Computed values

| crystal | space group | case | method | remark | result | measured |
|---|---|---|---|---|---|---|
| HfZrTi$_{2}$O$_{8}$ (hafnium zirconium titanium oxide) | C222 | -1.5% (001) biaxial strain | PBEsol | - | volume 12.5 Å³/atom | - |
| AgNiRhF$_{6}$ (silver nickel rhodium fluoride) | P4$_{2}$nm | - | PBE+U | - | energy of formation -1.83 eV/atom | - |
| SrTiO$_{3}$ (strontium titanium oxide) | Imma | - | r2SCAN | - | mean electron mass 0.62 m_e | SrTiO3 (Pm-3m): electron mass = 1.8 mₑ (roughly, a density-of-states mass, at light doping, below 9 K, from the electronic specific heat, on Nb-doped single crystals) |
| ZrBr$_{4}$ (zirconium bromide) | P2/c | -1.5% (001) biaxial strain | r²SCAN+D3(BJ) | - | volume 31.8 Å³/atom | - |
| Ge$_{4}$SSe$_{2}$Te | Pm | -0.5% axial strain in the [010] direction | HSE06@PBE | doubtful: the k-points may have missed a band edge, or a crossing of bands | theoretical smallest direct gap 0.972 eV | - |
| orthorhombic BaF$_{2}$ | Pnma | - | r2SCAN | - | lowest optical phonon at the zone centre (negative if imaginary) 42.59 cm⁻¹; mean electronic relative permittivity 2.456; long-wavelength refractive index (mean over directions) 1.567 | refractive index = 1.518 (PbCl2 type, at 589 nm); BaF2 (Fm-3m): electronic permittivity = 2.16 |
| B2 ZrRu | Pm$\bar{3}$m | -2.4% (001) biaxial strain | LDA | - | volume 16.1 Å³/atom | unstrained ZrRu (Pm-3m): volume = 17.21 Å³/atom (diffraction) |
| MgAlLuO4 | I4mm | - | PBEsol | - | density 6.477 g/cm³; mean distance to the nearest neighbour 1.855 Å; lattice constant a 3.718 Å; lattice constant c 10.77 Å; mean distance from the Al site to its first shell of neighbours 1.769 Å | - |
| Te-I | - | - | MACE-MPA-0 (machine-learned potential) | doubtful: it relaxed to a cell whose proportions differ from the given one's by over 8% | longitudinal speed of sound in a polycrystal 2.914 km/s; transverse speed of sound in a polycrystal 1.242 km/s; elastic Debye temperature 130.8 K | longitudinal speed of sound = 2610 m/s (hexagonal, 293 K), transverse speed of sound = 1.41 km/s (polycrystal, 98% dense, ultrasonic pulse-echo), Debye temperature = 153 K (low-temperature value) |
| BaTi2SnO6 | P4/mmm | on the lattice of PbTi2SnO6 | PBEsol | without LO-TO splitting | top optical phonon 720 cm-1 | - |
| TiS2 | P-3m1 | +1.2% uniaxial strain along [1-100] | PBE+D3(BJ) | - | lattice constant a 3.388 Å; lattice constant c 5.511 Å; density 3.420 g/cm³; mean distance to the nearest neighbour 2.409 Å; shortest distance from S to its first shell of neighbours 2.409 Å; longest distance from S to its first shell of neighbours 2.419 Å | unstrained TiS2 (1T, P-3m1): a = 3.4, c = 5.7 Å; unstrained TiS2 (P-3m1): density = 3.21 g/cm³ (polycrystal) |
| Hf$_{2}$Nb$_{2}$Mo$_{2}$C$_{5}$ (hafnium niobium molybdenum carbide) | Cm | - | PBEsol | - | density of states within about 0.4 eV of the Fermi level 0.350 states/eV per atom | - |